DFT results

As measured, Gd2C (R-3m) has a saturation moment per atom of 5.2 μB (anti-CdCl2-type layered rhombohedral, single crystal, 2 K, vibrating sample magnetometry).
Task: estimate the PBEsol result for gadolinium carbide (Gd$_2$C) (#166).
Answer: net spin moment 5.09 Bohr magnetons per atom

Task: estimate the WC result for intermetallic Mn$_2$FePtPd$_2$ (#99) (+3% uniaxial strain along [110]) (remark: not the ground state).
Answer: net spin moment 2.04 Bohr magnetons per atom